Within DFT-r2SCAN, BiGeHgSb [#24] (1:1 superlattice) is found to have an enthalpy of formation of 0.14 eV/atom. chalcopyrite MgSiAs2 [I-42d] was studied in DFT (LDA) (remark: doubtful: it includes the strain energy of another functional's geometry), where its enthalpy of formation equals -0.29 eV/atom. Pd3CuAgSb [Pmma] (2 + 2 superlattice) was studied in PET-MAD-S 1.6 (machine-learned potential), where its enthalpy of formation equals -0.24 eV/atom. Within rev-vdW-DF2, GeGaBiSe [P3m1] is found to have an enthalpy of formation of -0.16 eV/atom. Within DFT-HSE06, ClIO₄Sb₂Sn₂ [#38] is found to have an enthalpy of formation of -1.09 eV/atom. Within DFT (LDA), HfRh [#221] is found to have an enthalpy of formation of -0.84 eV/atom. In experiments on HfRh (Pm-3m), the formation enthalpy is -192 kJ/mol (give or take 0.023). Within DFT-r2SCAN, YCrO4 [I41/amd] is found to have an enthalpy of formation of -2.82 eV/atom. Within PET-MAD-S 1.6 (machine-learned potential), PdPtAuZn [P4/mmm] (2 + 2 superlattice) is found to have an enthalpy of formation of -0.35 eV/atom. Within DFT-PBEsol, TaNbAs4 [P2/c] (2 + 2 superlattice) is found to have an enthalpy of formation of -0.56 eV/atom. Al₂NbPd₄Ti [#164] (2:2 superlattice) was studied in MS-PBEl (remark: doubtful: it includes the strain energy of another functional's geometry), where its enthalpy of formation equals -0.67 eV/atom. Hf₂Si₄TaW₄Zr [#38] (1:1 superlattice) was studied in PET-OMat-S (machine-learned potential), where its enthalpy of formation equals -0.39 eV/atom. AgCu [#166] was studied in PET-OMat-S (machine-learned potential), where its enthalpy of formation equals 0.12 eV/atom. Ag₂AsPSn [#10] (1:1 superlattice) was studied in DFT-r2SCAN, where its enthalpy of formation equals 0.13 eV/atom. Within DFT-PBEsol, La2AlFeO6 [R-3m] (2 + 2 superlattice) is found to have an enthalpy of formation of -2.95 eV/atom. Within DFT-r2SCAN, Cu3FeSe4 [P-43m] is found to have an enthalpy of formation of -0.29 eV/atom. DyGdH₆ [#187] (1:1 superlattice) was studied in DFT-PBEsol, where its enthalpy of formation equals -0.64 eV/atom. Within RPA@r2SCAN, Pt2AgGa [P4/mmm] is found to have an enthalpy of formation of -0.43 eV/atom. Within rSCAN, Sr2MnZnO2SeS [P3m1] (1 + 1 superlattice) (remark: doubtful: it includes the strain energy of another functional's geometry) is found to have an enthalpy of formation of -2.06 eV/atom. Co₂Ge₃La₂Si₃ [#31] (2:2 superlattice) was studied in PET-OMat-S (machine-learned potential), where its enthalpy of formation equals -0.64 eV/atom. GaHf₂InTa₂ [#13] (2:2 superlattice) was studied in DFT-PBEsol, where its enthalpy of formation equals -0.11 eV/atom. AuWZr₂ [#123] was studied in DFT-PBEsol, where its enthalpy of formation equals -0.28 eV/atom. Cr₂P [#225] was studied in DFT-r2SCAN (remark: doubtful), where its enthalpy of formation equals -0.14 eV/atom. Within AM05, Au₃Pt [#166] (remark: doubtful: it includes the strain energy of another functional's geometry) is found to have an enthalpy of formation of 0.02 eV/atom. Within BLYP, MoTe2F [R-3m] (remark: doubtful: it includes the strain energy of another functional's geometry) is found to have an enthalpy of formation of -0.41 eV/atom. Ge₃Y [#63] was studied in r2SCAN+SOC, where its enthalpy of formation equals -0.48 eV/atom. Within OFR2, Cu₂Sc₃ [#164] (remark: doubtful: it includes the strain energy of another functional's geometry) is found to have an enthalpy of formation of -0.09 eV/atom. Within HSE06+D3(BJ), 2H-S₂Ta is found to have an enthalpy of formation of -1.29 eV/atom. When it is measured, the formation enthalpy is -354 kJ/mol (powder, Kubaschewski's thermochemical tables). Hg3S2Se [Cc] was studied in DFT (LDA) (remark: doubtful: it includes the strain energy of another functional's geometry), where its enthalpy of formation equals -0.30 eV/atom. AgCuAlGaSe2Te2 [C2] (1 + 1 superlattice) was studied in PET-OMat-S+D3(BJ) (machine-learned potential), where its enthalpy of formation equals -0.34 eV/atom. Within DFT-PBEsol, AlFe₂Ti [#225] is found to have an enthalpy of formation of -0.51 eV/atom. Within TM, VCrPt2 [P4/mmm] (1 + 1 superlattice) is found to have an enthalpy of formation of -0.33 eV/atom. CSc₃ [#166] was studied in DFT-r2SCAN, where its enthalpy of formation equals -0.38 eV/atom.